Cl₂HLi (space group Pnnm) / optB86b-vdW / volume: 16.3 Å³ per atom
FeOF (space group P21/c) / r2SCAN+U / volume: 11.1 Å³ per atom
CuSiO₃ (copper metasilicate) (space group Pnma) / r2SCAN / volume: 10.3 Å³ per atom [observed: CuSiO3 (R-3): volume = 15.50 Å³/atom (diffraction)]
Cl₂CsGeI (space group Cm) / r2SCAN / volume: 38.1 Å³ per atom